DFT results

Formula & Symmetry & Case & experimental value & Theory & Remark & Result \\
\hline
Cd2ZnS3 & P63mc & - & - & DFT-HSE06 & - & a 4.047 Å; c-axis length 19.98 Å; density 4.529 g/cm^3; mean nearest-neighbor separation 2.447 Å \\
ordered Sn₀.₅Ge₀.₅ & Pmma, #51 & under an applied pressure of 4 GPa & - & DFT-r2SCAN & - & calculated electronic band gap 0.00 eV \\
Mo₅Ta₂Nb & I4/mmm, #139 & - & - & DFT-HSE06 & doubtful: it includes the strain energy of another functional's geometry & E_f -0.16 eV per atom \\
Y2AlN3 & Immm & +1.6% biaxial strain in the (010) plane & - & DFT-PBEsol & - & calculated smallest direct gap 1.040 eV \\
ordered Cd₀.₈Hg₀.₂S₀.₂Te₀.₈ & R3m, #160 & - & - & Stillinger-Weber (force field) & - & lowest optical phonon frequency at Γ (imaginary shown as negative) 29.07 cm⁻¹ \\
SnLiCsBr₅Cl & P1, #1 & - & - & DFT-HSE06 & - & largest normal-mode wavenumber at the simulation cell's Brillouin-zone center 278.0 cm⁻¹; alloy formation enthalpy from the P312 parent compounds CsLiSnCl₆ and CsLiSnBr₆ -0.109 meV per atom \\
ZnPb₄Se₂Te₃ & R3m, #160 & - & - & HISS & - & calculated electronic band gap 1.06 eV \\
AuTa₂ & Fmmm, #69 & - & - & DFT (LDA) & - & DOS near EF (about ±0.2 eV) 0.617 states/eV per atom; average vF 5.112 10⁵ m/s \\
RbICl2 & R-3m & - & - & rMS-RPBEl & - & average volume per atom 42.7 Å³/atom \\
ordered Mo₀.₅W₀.₅Pt₄ & P4/m, #83 & - & - & DFT-HSE06 & - & longitudinal sound speed in the polycrystalline material 4.731 km s⁻¹; transverse elastic wave velocity in the polycrystal 2.392 km s⁻¹; θD from the mean sound velocity 323.6 K \\
ordered Ba₂.₅Sr₀.₅OSe₂ & C2/m, #12 & - & - & DFT-r2SCAN & - & E_f -2.41 eV per atom \\
AuTi₃ & P4/mmm, #123 & - & - & WC & - & DOS near EF (about ±0.2 eV) 1.037 states/eV per atom; average vF 2.004 10⁵ m/s \\
HfSeTe & C2/m, #12 & - & - & rev-vdW-DF2 & - & DOS near EF (about ±0.2 eV) 0.122 states/eV per atom \\
Se₂S & C2, #5 & (010) biaxial strain, ε = +1.2% & - & MACE-MPA-0+D3(BJ) (machine-learned potential) & - & strain energy per atom 0.843 meV per atom; half-trace of the in-plane stress tensor (compression negative) 0.387 GPa \\
Ta₃Ti & P4/nmm, #129 & in the TiV₃ lattice & - & PBEsol+DMFT & - & largest screened d-shell local moment in the paramagnetic phase 0.174 μ_B; max. d-shell μ_inst 1.649 μ_B; quasiparticle mass enhancement 1/Z 1.060 \\
ordered Rb₀.₅K₀.₅AgSe & P-3m1, #164 & - & - & DFT-r2SCAN & without LO-TO splitting & highest optical phonon frequency at Γ 147 cm⁻¹ \\
Ag₂GeSSe₂ & Imm2, #44 & - & - & PET-MAD-S 1.6 (machine-learned potential) & without LO-TO splitting & highest optical phonon frequency at Γ 305 cm⁻¹ \\
HfTe2 & P63mc & - & - & r2SCAN+D3(BJ) & - & average volume per atom 31.3 Å³/atom \\
Sc₃BSn & Pm-3m, #221 & - & volume = 19.10 Å³/atom (diffraction) & PET-OMAD-S (machine-learned potential) & - & average volume per atom 19.5 Å³/atom \\
PbSnO3 & R-3 & at 6 GPa & PbSnO3 (Fd-3m) at ambient pressure: band gap = 2.8 eV (powder, UV-vis diffuse reflectance) & DFT-HSE06 & - & calculated smallest direct gap 3.956 eV \\
Ti₂Ba₃O₆ & I4/mmm, #139 & - & - & DFT-PBEsol & - & stiffness matrix element C33 144.3 GPa; stiffness matrix element C44 44.47 GPa; Poisson's ratio (Voigt–Reuss–Hill average) 0.279; longitudinal sound speed in the polycrystalline material 5.566 km s⁻¹; transverse elastic wave velocity in the polycrystal 3.082 km s⁻¹; θD from the mean sound velocity 411.9 K \\
Ni₁₀CrV & C2/m, #12 & - & - & optB86b-vdW & - & DOS near EF (about ±0.4 eV) 1.315 states/eV per atom; spin polarization around the Fermi energy 8.91 %; maximum atom-resolved spin moment 1.256 μ_B \\
YMgNO & P4/mmm, #123 & - & - & DFT-PBEsol & - & E_f -2.20 eV per atom \\
InCuPd₂ & P4/mmm, #123 & - & - & DFT-HSE06 & - & lowest optical phonon frequency at Γ (imaginary shown as negative) 111.8 cm⁻¹ \\